## triclinic BiSbSeTe₂ [P1, triclinic]
PBE+D3(BJ) results
lattice parameter along the a axis: 4.242 Å
cell parameter along the b axis: 7.323 Å
c: 10.23 Å

## trigonal SnO₂ [P3₂21, trigonal], (0001)-oriented surface, 10.4 Å film
HSE results
VBM depth below vacuum: 8.51 eV
observed: SnO2 (P42/mnm): ionisation energy 7.9 eV

## orthorhombic Mg₂ZrO₄ [Imma, orthorhombic], V_{O}⁰ (next to 2 Mg and 2 Zr), 28-atom cell
HSE06@PBE results
computed widest gap in the density of states around E_F: 2.971 eV
computed energy of the lowest unoccupied state relative to the highest occupied state: 2.176 eV

## anatase-type ZrO₂, (001)-oriented surface, 13.5 Å film
HSE06@PBE results
computed lowest direct band-gap energy E_dir: 5.189 eV
observed: bulk ZrO2 (monoclinic, P21/c): smallest direct gap 5.3 eV (electron energy loss spectroscopy)

## rhombohedral NiCoSi₄ [R3̄m, rhombohedral], (112̄0)-oriented surface, 7.6 Å film
MACE-MPA-0 (machine-learned potential) results
surface energy σ: 1.38 J/m^2

## NiAs-type BiNi, (101̄0)-oriented surface, 14.2 Å film
GGA-PBE results
remark: doubtful: it includes the strain energy of another functional's geometry
surface energy σ: 0.68 J/m^2

## rhombohedral LiHgP [R3m, rhombohedral], Se_{P}, under +3% of biaxial strain in the (111) plane, 12.5% Se
GGA-PBE results
lattice parameter along the a axis: 4.486 Å
c: 10.69 Å
⟨d_NN⟩ (dopant site, 8-fold coordination): 2.850 Å
relative change in mean atomic volume: 1.603 %

## YS, (001) film, about 11 Å thick, with Gd for the outermost Y
GGA-PBEsol results
E_vac − E_F: 2.32 eV

## MoTe2, Re substituting for Mo in a sheet, 25% Re
GGA-PBEsol results
E_vac − E_F: 4.13 eV

## 3C-SiC [F-43m], (110) surface, 18.6 Å film, hydrogen-capped
GGA-PBE results
electron affinity (EA): 3.45 eV

## wurtzite GaN [P6₃mc, hexagonal], under +1% of biaxial strain in the (0001) plane
PBE+D3 results
computed widest gap in the density of states around E_F: 1.905 eV
computed energy of the lowest unoccupied state relative to the highest occupied state: 1.905 eV
observed: unstrained GaN (wurtzite, P63mc): band gap 3.5 eV

## tetragonal NaLiI₆O₁₆ [P4̄, tetragonal]
GGA-PBEsol results
computed widest gap in the density of states around E_F: 3.025 eV
computed energy of the lowest unoccupied state relative to the highest occupied state: 3.025 eV

## monoclinic Zr₄CN₃ [C2/m, monoclinic]
GGA-PBEsol results
bulk modulus B_0: 262 GPa

## orthorhombic VNbO₄ [Pmma, orthorhombic], v_{O}⁰ (next to 1 Nb and 2 V), 24-atom cell
r²SCAN results
density of electronic states g(E) within roughly 0.4 eV on either side of the Fermi level: 0.333 states/eV per atom
spin polarisation in the vicinity of the Fermi level: 53.83 %
total spin moment m_s of the cell: 6.775 μB
largest atomic spin magnetic moment: 1.310 μB

## monoclinic ScAlO₃ [C2/m, monoclinic], (100)-oriented surface, 12.5 Å film
r²SCAN results
electron affinity (EA): 2.02 eV

## monoclinic Mo₇CrN₈ [Cm, monoclinic], C_{N} (site 5 of 6), 1 in 16
GGA-PBE results
lattice parameter along the a axis: 9.926 Å
cell parameter along the b axis: 5.726 Å
c: 5.596 Å
⟨d_NN⟩ (dopant site, 6-fold coordination): 2.141 Å
relative change in mean atomic volume: 0.230 %

## InGaSSe [R3m], sheet, 2 layers
GGA-PBE results
remark: doubtful
electron affinity (EA): 4.97 eV

## tetragonal Mg₂CdZnO₄ [P4mm, tetragonal]
r2SCANh results
computed widest gap in the density of states around E_F: 1.722 eV
computed energy of the lowest unoccupied state relative to the highest occupied state: 1.722 eV

## orthorhombic In₅N₂P₃ [Imm2, orthorhombic], (100)-oriented surface, 5.8 Å film
GGA-PBEsol results
average nearest-neighbor distance: 2.277 Å
slab thickness d between the centres of the outermost atoms: 4.799 Å
minimum nearest-neighbour distance: 2.079 Å

## NbSSe, Te substituting for Se in a sheet, 1 in 12
GGA-PBE results
remark: doubtful: the average over energy may be far from the value at the Fermi level itself, and can even change the other way
density of electronic states g(E) within roughly 0.4 eV on either side of the Fermi level: 0.673 states/eV per atom

## Ti4CN3 [Pm-3m], neutral Ti vacancy (next to 6 N), 32-atom cell, from the pure elements
GGA-PBEsol results
defect formation enthalpy ΔH_f: 4.21 eV

## rhombohedral GaAlNAs [R3m, rhombohedral], (112̄0)-oriented surface, 5.3 Å film
GGA-PBE results
VBM depth below vacuum: 4.81 eV

## trigonal ordered AgBr₀.₂₅I₀.₇₅ [P3m1, trigonal], Se_{I} (site 1 of 3), 1 in 12
GGA-PBEsol results
lattice parameter along the a axis: 4.468 Å
c: 14.68 Å
⟨d_NN⟩ (dopant site, 4-fold coordination): 2.512 Å
relative change in mean atomic volume: -2.038 %

## defect stannite ZnGa₂S₄, (101)-oriented surface, 9.3 Å film
PBE+D3(BJ) results
electron affinity (EA): 3.82 eV